Calculated properties

According to r²SCAN, CsScMgF$_{6}$ in P312 has a volume of 18.3 Å³ per atom.
At the r²SCAN level, IPbSbSe2 in C2/m, No. 12 shows a volume of 33.3 Å³ per atom.
According to EAM (force field), Ni$_{2}$CuAl$_{5}$ in Imm2 has a volume of 14.9 Å³ per atom.
According to HSE06, Al2Se3 in I41md has a volume of 27.9 Å³ per atom. Experiment gives Al2Se3 (Cc) a volume of 24.63 Å³/atom (diffraction).
According to rev-vdW-DF2, Nb$_{2}$CS$_{2}$ in R$\bar{3}$m (-1.6% uniaxial deformation along [11$\bar{2}$0]) has a volume of 15.7 Å³ per atom. Measurements on unstrained Nb2CS2 (R-3m) find a volume of 15.76 Å³/atom (diffraction).
At the r²SCAN level, Ni4Ga3Ge in R3 shows a volume of 12.3 Å³ per atom.
According to r²SCAN, Ni$_{2}$Ge in P6$_{3}$/mmc has a volume of 11.5 Å³ per atom.
According to r²SCAN+D3(BJ), CO$_{2}$-III (at 2 GPa) has a volume of 12.2 Å³ per atom. Experimentally, CO2 (Pa-3) at ambient pressure has a volume of 14.82 Å³/atom (150 K, diffraction).